Task: estimate the fully quasi-harmonic phonons in HSE06 (with r²SCAN's k-mesh correction) result for Cu5Sn in F-43m.
Answer: mean linear thermal expansion at 300 K in the full quasi-harmonic approximation by HSE06 32.6 10⁻⁶/K

Task: estimate the rev-vdW-DF2 result for α-zirconium nitride iodide.
Answer: volume 24 Å³/atom

Q: What does G₀W₀@r²SCAN, with spin-orbit coupling where it matters, averaged at 300 K, over all directions give for α-PbO2-type germanium dioxide (start: r²SCAN, carriers: holes)?
A: The mean hole mass by G0W0 is 1.90 mₑ.

Q: What does DFT-r2SCAN give for orthorhombic TlBr<sub>3</sub> (thallium(III) bromide) in Cccm?
A: The volume is 35 Å³/atom.

Task: estimate the DFT-r2SCAN result for tetragonal ScHfCu in I4mm.
Answer: spin polarisation of the current, negative for the minority spin 1 %, lowest plasma frequency of any direction 2.63 eV, highest plasma frequency of any direction 3.81 eV, resistivity times mean free path 14.3 10⁻¹⁶ Ω m², resistivity times mean free path, along the best axis 12.0 10⁻¹⁶ Ω m² and resistivity times mean free path, along the worst axis 22.6 10⁻¹⁶ Ω m²

Task: estimate the HSEsol result for orthorhombic BeGeN<sub>2</sub> in Pmc2<sub>1</sub>.
Answer: calculated least direct gap 4.95 eV, density 5.07 g/cm³ and energy above competing phases -162 meV/atom
When it is measured, the band gap is 4.9 eV (powder, diffuse reflectance).

Task: estimate the Boltzmann equation in r²SCAN result for La3SbO3 in C2/c (temperature: 300) (remark: without scattering by electrons).
Answer: mean lattice thermal conductivity at 300 K by the Boltzmann equation in r2SCAN 3.27 W/(m K), lattice thermal conductivity in its worst direction at 300 K by the Boltzmann equation in r2SCAN 1.57 W/(m K) and ratio of the best direction's lattice thermal conductivity to the worst's at 300 K by the Boltzmann equation in r2SCAN 2.65

Task: estimate the DFT-PBEsol result for tetragonal NaPt<sub>3</sub>P in P4/nmm.
Answer: bulk modulus 156 GPa

Q: What does DFT-r2SCAN give for cubic GdFePd<sub>6</sub> in Fm-3m?
A: The bulk modulus is 155 GPa.

Task: estimate the DFT-HSE06 result for orthorhombic Al<sub>2</sub>GeO<sub>5</sub> in Pnnm.
Answer: magnetic moment 0.0 μB/atom

Q: What does DFT-r2SCAN give for tetragonal CuAl<sub>4</sub> in P4/nmm?
A: The width of the hyperbolic range of photon energy is 0.00 eV, the chroma C* is 1, the lightness L* is 93, the redness a* is 1, the yellowness b* is 0.0 and the least plasma energy over polarisations is 3.92 eV.

Q: What does DFT-r2SCAN give for BaMg2Cd4 in Pnma?
A: The ratio of the second-greatest to the greatest of the three principal plasma energies is 0.93, the share of sunlight that a flat surface absorbs is 30 %, the transmittance of daylight through a film 10 nm thick is 19 %, the plasmonic quality −ε1/ε2 at 350 nm is 1.38, the reflectance at 350 nm is 70 % and the contrast of the reflectance between polarisations at 350 nm is 9 points.

Task: estimate the DFT-r2SCAN result for orthorhombic Sc<sub>3</sub>MgAl<sub>7</sub>Ge in Pmmm.
Answer: density 3.35 g/cm³, energy above competing phases 61 meV/atom, cohesive energy 4.02 eV/atom and states at Fermi level 0.35 per eV per atom

Task: estimate the DFT-r2SCAN result for tetragonal Ta<sub>3</sub>W<sub>2</sub>Al in P4/mmm.
Answer: bulk modulus 220 GPa

Task: estimate the r²SCAN+DMFT at 600 K result for cubic CuNi<sub>6</sub>O<sub>8</sub> in Fm-3m (double counting: following, bands: r2scan, kelvin: 600).
Answer: resistivity's change with a tenth of the assumed scattering rate 7 % and paramagnet's electronic thermal conductivity at 600 K by DMFT 2.4 W/(m K)

Task: estimate the AMSET without the carriers' screening of phonons (r²SCAN's bands fitted to HSE06's, with spin-orbit coupling) result for monoclinic HgCd<sub>2</sub>ZnSb<sub>4</sub> in P2<sub>1</sub> (temperature: 600, bands: hse06, carriers: holes, doping: 19).
Answer: Seebeck coefficient with 10¹⁹ holes per cm³ at 600 K by AMSET 258 μV/K, peak power factor with holes at 600 K by AMSET 24.7 μW/(cm K²), peak power factor with holes at 600 K by AMSET along the best axis 38.4 μW/(cm K²), ratio of the best axis's peak power factor with holes at 600 K by AMSET to the worst axis's at that doping 2.2 and peak figure of merit with holes at 600 K for an assumed lattice 0.79

Q: What does DFT-r2SCAN give for tetragonal BeGa<sub>2</sub>GeN<sub>4</sub> in I-4?
A: The formation energy is -0.7 eV/atom.

Q: What does DFT-HSE06 give for tetragonal Be<sub>2</sub>GeS<sub>4</sub> in I-4?
A: The formation energy is -0.8 eV/atom.

Q: What does r²SCAN+rVV10 give for AgInSiSe4 in I-4?
A: The magnetic moment is 0.0 μB/atom.

Task: estimate the DFT-PBEsol result for a (211)-oriented surface of cubic La<sub>3</sub>Cu<sub>3</sub>P<sub>4</sub> in I-43d (remark: may be polar).
Answer: surface energy 0.9 J/m2

Q: What does DFT-r2SCAN give for rhombohedral GeAs<sub>2</sub>Te<sub>4</sub> in R-3m?
A: The electron-phonon coupling λ with 0.1 holes per atom in r2SCAN is 0.67, the logarithmic mean energy of the phonons that couple with 0.1 holes per atom in r2SCAN is 9.0 meV, the superconducting temperature by anisotropic theory with 0.1 holes per atom in r2SCAN is 3.2 K and the superconducting temperature with 0.1 holes per atom in r2SCAN is 3.0 K.

Q: What does r²SCAN with spin-orbit coupling, by independent particles and with the shift to HSE06's gap, at long wavelengths give for tetragonal ScAlTeO<sub>6</sub> in P4<sub>2</sub>nm (gap: HSE06, wavelength: 589, thickness: 500)?
A: The long-wave refractive index by independent particles with spin-orbit coupling is 1.91 and the long-wave birefringence by independent particles with spin-orbit coupling is 0.095.

Task: estimate the DFT-r2SCAN result for Zr3TiNbBeB9 in P3m1.
Answer: density 5.83 g/cm³, energy above competing phases 43 meV/atom, cohesive energy 6.81 eV/atom and states at Fermi level 0.11 per eV per atom

Task: estimate the DFT-HSE06 result for orthorhombic Be<sub>3</sub>PoTe<sub>2</sub> in Cmc2<sub>1</sub>.
Answer: calculated band gap 2.7 eV

Task: estimate the r²SCAN+rVV10 result for trigonal Ge<sub>5</sub>Sb<sub>2</sub>Te<sub>8</sub>.
Answer: volume 28 Å³/atom

Q: What does Boltzmann equation in r²SCAN, with As's mass set to 121.8 give for orthorhombic ScAsO<sub>4</sub> (scandium arsenate) in Cmmm (temperature: 300, mass of: As, mass: 121.8)?
A: The mean lattice thermal conductivity at 300 K by the Boltzmann equation in r2SCAN, with one element's mass changed is 19.52 W/(m K), the lattice thermal conductivity in its best direction at 300 K by the Boltzmann equation in r2SCAN, with one element's mass changed is 28.48 W/(m K), the lattice thermal conductivity in its worst direction at 300 K by the Boltzmann equation in r2SCAN, with one element's mass changed is 11.18 W/(m K), the ratio of the best direction's lattice thermal conductivity to the worst's at 300 K by the Boltzmann equation in r2SCAN, with one element's mass changed is 2.55, the mean lattice thermal conductivity with one isotope of each element at 300 K by the Boltzmann equation in r2SCAN, with one element's mass changed is 19.53 W/(m K) and the mean width of the phonons, as a share of their frequency, at 300 K by the Boltzmann equation in r2SCAN, with one element's mass changed is 1.98 %.

Task: estimate the r²SCAN+U result for cuprite (cuprous oxide).
Answer: bulk modulus 120 GPa
Experimentally, it has a bulk modulus of 110 GPa (cuprite, low-temperature limit).

Task: estimate the r²SCAN+U result for Mn2Ti3GeO12 in Cmmm.
Answer: magnetic moment 0.0 μB/atom

Task: estimate the r²SCAN+rVV10 result for the (113) surface of TlYTe4 in P4/nmm (remark: perhaps lowered by a distortion).
Answer: surface energy 0.4 J/m2

Q: What does r²SCAN+rVV10 give for rhombohedral Ge<sub>3</sub>SiTe<sub>6</sub> in R-3?
A: The density is 4.99 g/cm³, the energy above competing phases is -1 meV/atom and the cohesive energy is 3.27 eV/atom.

Q: What does DFT-r2SCAN give for rhombohedral AgNbO<sub>3</sub> (silver niobate) in R3c?
A: The volume is 12 Å³/atom.
In experiments on AgNbO3 (Pbcm), the volume is 12.15 Å³/atom (292 K, diffraction).

Q: What does DFT-r2SCAN give for rhombohedral HfZrN<sub>2</sub> in R-3m?
A: The resistivity at 300 K is 19 μΩ cm.